PbPd₅ (space group R3̄m) by r²SCAN => bulk modulus B 157 GPa
BaLa₂Te₅Zn (space group I4/mcm) by r2SCAN+rVV10 => bulk modulus B 44 GPa
calcium metagermanate garnet by r²SCAN => bulk modulus B 129 GPa [observed: bulk modulus 124 GPa (garnet)]
GeNiO₃ (space group R3̄) by r²SCAN => bulk modulus B 218 GPa
BeIn₂O₆Si (space group P2₁/c) by r²SCAN => bulk modulus B 167 GPa
hexagonal C40 titanium disilicide by r²SCAN => bulk modulus B 151 GPa [observed: TiSi2 (Fddd): bulk modulus 148.9 GPa (single crystal, Hill average of Nakamura's measured elastic constants)]
Ac₂S₇Si₂ (space group Pc) by r²SCAN => bulk modulus B 44 GPa
AlF₇SrZn (space group C2/c) by r²SCAN => bulk modulus B 81 GPa
K₅Mo₄O₁₆Sb (space group P1̄) by r²SCAN => bulk modulus B 31 GPa
Al₂MoSi₂Ti (space group C2) by r²SCAN => bulk modulus B 158 GPa
Sc4Ti15WN20 (space group P4/m) by r²SCAN => bulk modulus B 281 GPa
Ni₄P₃Sc (space group P4/mmm) by r²SCAN => bulk modulus B 180 GPa